DFT results

Crystal  Symmetry  Functional  Calculated E_gap [eV]  experiment
Ba2Pd  Pnma  r2SCAN+rVV10  0.00  -
Bi2S6Ta3  P63/mcm, no. 193  r²SCAN  0.00  -
BaO3Sr2  Immm, no. 71  HSE06  3.92  -
CaIn10O16  R3m, no. 160  HSE06  2.34  -
Mg2ZnS3  Cc  HSE06  4.16  -
Na2NiO2  Cmc21  HSE06+D3  3.96  -
BaMg2Si2  I4/mmm  optB86b-vdW  0.00  -
AsInTeZn  R3m, no. 160  DD-r2SCANH with spin-orbit coupling  0.92  -
BeTe  F-43m, no. 216  r2SCANh  2.83  band gap 2.8 eV (zinc blende, 300 K, indirect, optical reflection)
BMoW  Fmmm, no. 69  PBEsol  0.00  -
AsScTe  P4/nmm, no. 129  HSE06  0.00  -
ordered Mg0.5Zn0.5O  Pmc21, no. 26  G0W0 with spin-orbit coupling  4.68  Mg0.5Zn0.5O (alloy, P63mc): band gap 4.5 eV (film)